Computed values

## ordered Ga0.75Al0.25N (P-43m, cubic), -0.5% uniaxial strain parallel to [111]
GFN1-xTB (tight binding) results
volume: 12.7 Å³ per atom

## CuBiH4 (Cmmm)
SevenNet-l3i5 (machine-learned potential) results
remark: doubtful: it relaxed to a cell whose proportions differ from the given one's by over 8%
volume: 10.6 Å³ per atom

## Zr4Al2CN (P-3m1)
GGA-PBE results
volume: 16.9 Å³ per atom

## O9Pr2Ta2 (C2/m, monoclinic)
GGA-PBEsol results
volume: 13.3 Å³ per atom
experiment: O9Pr2Ta2 (P21/c): volume 14.02 Å³/atom (diffraction)

## BaO6RuSrTi (P4mm, tetragonal), biaxially strained by -1.5% in the (110) plane
GGA-PBE results
volume: 12.4 Å³ per atom

## CuAu-ordered In0.5Ga0.5Sb (P-4m2, tetragonal)
PBE+D4 results
volume: 32.0 Å³ per atom

## Ge3N2P2 (Pm, monoclinic)
GGA-PBE results
volume: 16.5 Å³ per atom

## PbVCSn (P3m1)
PW91 results
volume: 21.4 Å³ per atom

## BInNSb (P3m1, trigonal), biaxially strained by +1.5% in the (11-20) plane
GGA-PBEsol results
volume: 17.5 Å³ per atom

## SSe5TiZr2 (Cm, monoclinic), pressure: 4 GPa
GFN1-xTB (tight binding) results
remark: doubtful: it relaxed to a cell whose proportions differ from the given one's by over 8%
volume: 20.2 Å³ per atom

## F2GeO4V2 (Pnma, orthorhombic), biaxially strained by +2% in the (100) plane
r²SCAN results
volume: 11.6 Å³ per atom
experiment: unstrained F2GeO4V2 (Pnma): volume 11.33 Å³/atom (diffraction)

## CoNiSi (P3m1, trigonal)
GGA-PBEsol results
volume: 10.4 Å³ per atom

## GeHfO8SiW (P-1, triclinic)
PET-MAD-S 1.6 (machine-learned potential) results
volume: 10.1 Å³ per atom

## ordered Si0.125Ge0.875 (Pmm2, orthorhombic), biaxially strained by -0.5% in the (001) plane
GFN1-xTB (tight binding) results
volume: 23.9 Å³ per atom

## BaPbCuO3 (Imm2), at 2.5 GPa
GGA-PBE results
volume: 16.3 Å³ per atom

## Nb2O5 (Pmmn)
optB88-vdW results
volume: 14.4 Å³ per atom
experiment: Nb2O5 (C2/c): volume 11.91 Å³/atom (diffraction)

## MgPb2Te4Zn (Pm, monoclinic), pressure: 3 GPa
PET-OMat-S (machine-learned potential) results
volume: 28.4 Å³ per atom

## AlAs3In3Sb (P3m1, trigonal)
r²SCAN results
volume: 28.7 Å³ per atom

## LuPd2Si2 (I4/mmm, tetragonal)
GGA-PBEsol results
volume: 16.3 Å³ per atom

## GePd2SiTi2 (Pmn21, orthorhombic)
SevenNet-0 (machine-learned potential) results
volume: 15.4 Å³ per atom

## Fe2P-type GePd2, biaxially strained by +3% in the (0001) plane
PET-OMAD-S (machine-learned potential) results
volume: 14.7 Å³ per atom

## FeVO3 (R3c), -1.5% biaxial strain in the (0001) plane
r²SCAN results
volume: 9.8 Å³ per atom

## AuKO6Se (P312, trigonal), pressure: 12 GPa
GGA-PBE results
volume: 12.9 Å³ per atom

## SrAl2PbO6 (I-42m)
MACE-MPA-0+D3(BJ) (machine-learned potential) results
volume: 10.8 Å³ per atom

## Ga2NSb (P3m1), at 5 GPa
GGA-PBEsol results
volume: 17.1 Å³ per atom

## ordered Ge1.5Si1.5N4 (P-6, hexagonal), +1% uniaxial strain parallel to [0001]
GGA-PBEsol results
volume: 11.4 Å³ per atom

## Hf2Si4TiZr (Pmm2, orthorhombic)
GGA-PBEsol results
volume: 16.6 Å³ per atom

## hawleyite (CdS)
GGA-PBEsol results
volume: 24.8 Å³ per atom
experiment: volume 24.81 Å³/atom (diffraction)

## AuCuSi4Ti2 (P-4m2, tetragonal), pressure: 10 GPa
r²SCAN results
volume: 13.5 Å³ per atom

## h-MgO (P63/mmc, hexagonal)
SevenNet-l3i5 (machine-learned potential) results
volume: 11.4 Å³ per atom
experiment: MgO (Fm-3m): volume 9.35 Å³/atom (300 K, diffraction)

## N5NbTi4 (R-3m, rhombohedral)
PET-OMAD-S (machine-learned potential) results
volume: 9.5 Å³ per atom

## ordered NbAs0.75P0.25 (C2, monoclinic), biaxially strained by -0.8% in the (010) plane
GGA-PBEsol results
volume: 16.6 Å³ per atom